First-principles data

yttrium triiodide (space group R-3, no. 148); r²SCAN+rVV10; volume: 42.2 Å³ per atom; vs experimental value: volume = 42.23 Å³/atom (293 K, diffraction)